Calculated properties

crystal & symmetry & case & functional & remark & highest phonon wavenumber at q = 0 (without LO–TO splitting) [cm-1] & measured \\
\hline
zircon-type VLuO$_4$ & I4$_1$/amd & +4.5% uniaxial deformation along [001] & r2SCAN meta-GGA & without LO-TO splitting & 911 & unstrained VLuO4 (I41/amd): highest zone-centre phonon = 901 cm⁻¹ (Raman) \\